r²SCAN predicts that CaIr2P2 (P3221) has a volume per atom of 18 Å^3/atom. When it is measured, the volume is 17.74 Å³/atom (diffraction).
r²SCAN gives CsMn4AsS3 (I4mm) a volume per atom of 23 Å^3/atom.
r2SCAN+U predicts that TaNi2Ba3O9 (Cm) has a volume per atom of 14 Å^3/atom.
r²SCAN predicts that ZnIr (Pm-3m) has a volume per atom of 14 Å^3/atom.
r2SCAN+rVV10 gives ScAgSe2 (P-3m1) a volume per atom of 21 Å^3/atom.
r²SCAN gives BeCuRh2Tb2 (C2/m) a volume per atom of 16 Å^3/atom.
r²SCAN predicts that IrZrHf (I4mm) has a volume per atom of 19 Å^3/atom.
r²SCAN predicts that MgFeC4N4 (Cmmm) has a volume per atom of 14 Å^3/atom.
r²SCAN predicts that GdCa3Si8 (P-4m2) has a volume per atom of 20 Å^3/atom.
HSE gives Ruddlesden–Popper TiLaNaO4 a volume per atom of 13 Å^3/atom.
r2SCAN+D4 predicts that As3S6Br (P1) has a volume per atom of 28 Å^3/atom.
GGA-PBE predicts that W2La3N7 (Fmm2) has a volume per atom of 14 Å^3/atom.
r²SCAN predicts that Cu2NaF6 (P41) has a volume per atom of 14 Å^3/atom.
r²SCAN predicts that Ba4Mg2Fe2O11 (Amm2) has a volume per atom of 13 Å^3/atom.
HSE gives NaKS2O7 (C2) a volume per atom of 17 Å^3/atom. In the lab, NaKS2O7 (P-1) shows a volume of 14.00 Å³/atom (diffraction).
r²SCAN predicts that FeU2P2 (P63/mmc) has a volume per atom of 19 Å^3/atom.